compound  space group  theory  result  experiment
InGaAl2P4  I-42m  r2SCAN+rVV10  formation energy -0.6 eV/atom  -
NaScGeO4  P4122  a learned potential, which relaxed it where DFT didn't  volume, as a learned potential alone relaxes it 11.59 Å³ per atom; formation energy, as a learned potential alone relaxes it -2.666 eV per atom; energy above rivals, as a learned potential alone relaxes it 106 meV per atom  -
Sr2BN2H  Cmcm, No. 63  r2SCANh  magnetic moment 0.0 μB/atom  -
Nd2CoPtO6  P21/c  r2SCAN+U  volume 12 Å³/atom  -
LiMnRe3O12  R3, No. 146  r2SCAN+U  formation energy -2.0 eV/atom  -
Ni3O4  C2/m, No. 12  DFT (r2SCAN)  theoretical band gap 0.0 eV  -
Bi3O3(OH)S  Cmc21, No. 36  r2SCAN with spin-orbit coupling  spin splitting at the valence edge in r2SCAN 0.000 meV; spin splitting at the conduction edge in r2SCAN 38 meV; Rashba coefficient of the conduction edge in r2SCAN 0.36 eV Å; share of the conduction edge's spins on one axis in r2SCAN 97 %; overall share of the conduction edge's spins on one axis in r2SCAN 96 %  -
Au3In2Sn4  P3m1  DFT (r2SCAN)  density 9.70 g/cm³; cohesive energy 3.26 eV/atom; states at Fermi level 0.324 per eV per atom  -
BaSc2O4  C2/c, No. 15  G0W0@r2SCAN  theoretical excess of the least direct gap over the band gap by G0W0, before the exciton 0.00 eV  -
KCu4Se4  Cmmm, No. 65  PBEsol, at 300 K with vibrations  volume at 300 K with vibrations by PBEsol 23.35 Å³ per atom  -
(PSCl3)(SCl3)(PCl6)  P3m1, No. 156  r2SCAN+D4  density 1.81 g/cm³; energy above competing phases 153 meV/atom  -
CoPd2H2  I4/mmm, No. 139  DFT-PBE  magnetic moment 0.0 μB/atom  -
Sr2AuSb  Fm-3m, No. 225  DFT-PBE  volume 31 Å³/atom  -
NaTaS3  Cmcm, No. 63  DFT (r2SCAN)  volume 19 Å³/atom  -
α-LiAlO2  R-3m  DFT (r2SCAN)  electronic permittivity by r2SCAN 2.91  -
ordered Hg0.5Cd0.5O  Cmcm, No. 63  DFT (r2SCAN)  volume 15 Å³/atom  Hg0.5Cd0.5O (C2/m): volume 15.04 Å³/atom (diffraction)
Ca3Bi2Sb  P63/mcm  DFT (r2SCAN)  density 5.37 g/cm³; energy above competing phases 5 meV/atom; cohesive energy 3.22 eV/atom; states at Fermi level 0.27 per eV per atom  -
Cs2SnI  I-4  hybrid DFT (HSE06)  theoretical band gap 1.6 eV  -
Cs2AuSb  Cmcm  DFT (r2SCAN)  volume 43 Å³/atom  -
FeAsTe  P21/c  DFT (r2SCAN)  volume 18 Å³/atom  -
In2Te3  P21/c, No. 14  r2SCAN+rVV10  volume 38 Å³/atom  In2Te3 (F-43m): volume 35.18 Å³/atom (diffraction)
PtTaTe5  Cmcm, No. 63  r2SCAN+rVV10  magnetic moment 0.0 μB/atom  -
KAlF3  Fm-3m, No. 225  DFT (r2SCAN)  formation energy -3.0 eV/atom  -
ZrNiB4  Cmmm  derived from the RPA on formation and cohesion (on PBEsol's orbitals)  heat of formation per weight by the RPA 1.751 kJ/g  -
4H-SrMnO3  P63/mmc  r2SCAN+U+rVV10  largest atomic moment 2.49 μB; magnetisation 0.00 T; lead of parallel spins over the best other order -75 meV per magnetic atom  SrMnO3 (Pm-3m): ordered moment 2.6 μB (for Mn, 77 K, neutron diffraction)
UMnPO  P4/nmm, No. 129  r2SCAN+rVV10  largest atomic moment 3.21 μB; magnetisation 0.00 T; size of the spin polarisation at Fermi level 0.0 %; lead of parallel spins over the best other order -156 meV per magnetic atom  -
ordered MoNI0.5Cl2.5  P-1, No. 2  r2SCAN+D4  volume 26 Å³/atom  -
HfTa2Os4IrB2  P4/mbm, No. 127  DFT-PBE  density 18.01 g/cm³; cohesive energy 8.05 eV/atom; states at Fermi level 0.25 per eV per atom  -
TlCu2VO4  P42/nmc, No. 137  DFT (r2SCAN)  density 5.44 g/cm³; energy above competing phases 27 meV/atom; cohesive energy 4.72 eV/atom  -
CsPbIBr2  P4/mmm, No. 123  r2SCAN+rVV10  volume 44 Å³/atom  -
MgPdP  Pnma, No. 62  DFT (r2SCAN)  volume 16 Å³/atom  -
Th3O5S  P-3m1, No. 164  r2SCAN+rVV10  volume 17 Å³/atom  -